DFT results

Formula; Symmetry; Case; Method; Mean atomic volume [Å3/atom]; experimental value
L1₀-ordered AuAg; -; -; PBE+D3(BJ); 16.9; -
Hf5Al2C3; R-3m; -; PBE; 15.9; -
zinc blende CuCl; -; -; rev-vdW-DF2; 19.6; volume = 19.90 Å³/atom (diffraction)
CsTiBr3; P6_3/mmc; +3% uniaxial strain along [1-100]; MACE-MPA-0 (machine-learned potential); 34.7; unstrained CsTiBr3 (P63/mmc): volume = 32.27 Å³/atom (diffraction)
TaNbC; P3m1; +3% biaxial strain in the (10-10) plane; r2SCAN; 14.5; -
PtPd2NiSi4; Pm; -2% biaxial strain in the (001) plane; LDA; 13.5; -
MgMnSe2; P-4m2; -; r²SCAN+rVV10; 25.3; -
In7P5As2; C2; C2 order with 48% unlike pairs; PBEsol; 26.2; -